Task: estimate the PBE result for a neutral W vacancy in Rb2WCl6 (Fm-3m) (36-atom cell).
Answer: mean radial displacement of the defect's first coordination shell (positive outward) 0.583 angstrom and maximum change in position of a host atom 0.648 angstrom

Task: estimate the r2SCAN+rVV10 result for rock-salt TiC (Fm-3m).
Answer: B0 267 GPa
When it is measured, the bulk modulus is 254 GPa.

Q: What does PET-OMat-S (machine-learned potential) give for MgHf2N3I (P4/mmm)?
A: The elastic stiffness coefficient c44 is 30.86 GPa, the Poisson's ratio (Voigt–Reuss–Hill average) is 0.278, the polycrystalline longitudinal sound velocity is 4.741 km s⁻¹, the transverse elastic wave velocity in the polycrystal is 2.628 km s⁻¹ and the ΘD (elastic) is 352.4 K.

Q: What does HSE06 give for beta-mercuric sulfide?
A: The theoretical VBM–CBM gap is 0.41 eV.
Experimentally, HgS (F-43m) has an optical gap of 0.54 eV (film, absorption edge from transmission and reflection).

Q: What does HSE06 give for an AgInAsI(11-20) slab (R3m) (8.6 Å film)?
A: The theoretical lowest direct band-gap energy E_dir is 2.113 eV.

Task: estimate the PBEsol result for a pyrite-type palladium diantimonide(001) slab (9.7 Å film).
Answer: N(E) within ~0.2 eV of EF 0.438 states/eV per atom

Task: estimate the LDA result for MgCdS2 (R3m) (remark: doubtful: it includes the strain energy of another functional's geometry).
Answer: formation energy -1.05 eV/atom

Task: estimate the PBEsol result for a (10-10) film of GaN (gallium(III) nitride) (about 8 Å thick).
Answer: valence band maximum below the vacuum level 5.73 eV

Task: estimate the LDA result for a RhCuF8(100) slab (Imm2) (6.2 Å film).
Answer: surface formation energy 0.98 J m⁻²

Task: estimate the rev-vdW-DF2 result for a neutral carbon vacancy in Ge5Si2C (P3m1) (32-atom cell, from the pure elements).
Answer: formation energy E_f -2.27 eV

Q: What does PBEsol give for TiCrP (P-62m)?
A: The mean atomic volume is 12.4 Å³/atom.
Experiment gives TiCrP (P-62m) a volume of 12.96 Å³/atom (diffraction).

Task: estimate the PET-MAD-S 1.6+D3(BJ) (machine-learned potential) result for W2MoSi6 (C222).
Answer: mean atomic volume 13.0 Å³/atom